formula; symmetry; functional; remark; calculated band gap [eV]; measured
Ag2GaAlS4; I-4; DFT-HSE06; -; 2.70; -
tetragonal ordered AgIn0.5Ga0.5Se2; I-4, tetragonal; an optimally tuned hybrid with spin-orbit coupling; -; 1.43; AgIn0.5Ga0.5Se2 (alloy, I-42d): band gap 1.4 eV (optical transmission edge)
AcPd2Ge2; C2/c; DFT-PBEsol; -; 0.00; -
CaGe4O9; C2; evGW0; -; 6.36; -
TiTa3; Fm-3m; DFT-r2SCAN; -; 0.00; -
monoclinic BiSb3Se6; P21/m, monoclinic; DFT-HSE06; -; 1.39; -
rhombohedral ordered Mg0.2Hg0.4Cd0.4Te; R3m, rhombohedral; DFT-HSE06; -; 0.79; -
tetragonal Cu4LaPd8; I4/mmm, tetragonal; DFT-r2SCAN; -; 0.00; -
orthorhombic SSiTe; Pbam, orthorhombic; DFT-HSE06; -; 2.53; -
orthorhombic TmZn3; Pnma, orthorhombic; DFT-r2SCAN; 4f levels left out; 0.00; -
cubic C2N4Si; Pn-3m, cubic; DD-r2SCANH; -; 7.60; -
orthorhombic LiMnO4P; Pnma, orthorhombic; r2SCAN+U; -; 4.30; -
rhombohedral ordered CaTe0.5S0.5; R3m, rhombohedral; DD-RSH-CAM with spin-orbit coupling; -; 3.78; -
gamma-O2Te; -; DFT-r2SCAN; -; 3.49; O2Te (P41212): optical gap 3.5 eV
orthorhombic AgBrHgS; Pmma, orthorhombic; r2SCAN+rVV10; -; 1.60; -
tetragonal Ga2P4SnZn; I-42m, tetragonal; an optimally tuned hybrid with spin-orbit coupling; -; 2.06; -
triclinic Gd2Mo4O15; P-1, triclinic; DFT-r2SCAN; -; 2.80; -
monoclinic LaSc3Te6; C2, monoclinic; DFT-HSE06; -; 0.96; -
tetragonal ordered Mg0.5Hg0.5SnAs2; I-4, tetragonal; r2SCAN+rVV10; -; 0.17; -
HoFeCoGe2; I-4m2; DFT-r2SCAN; 4f levels left out; 0.00; -
tetragonal ordered MgTe0.5Se0.5; P-4m2, tetragonal; DFT-r2SCAN; -; 2.55; -
zinc-blende CdS; -; DFT-HSE06; -; 2.11; band gap 2.42 eV (sphalerite, 298 K)
monoclinic Cu2GeSTe3Zn; Cm, monoclinic; DFT-HSE06; -; 0.48; -
Hf3Rh; I-42m; DFT-r2SCAN; -; 0.00; -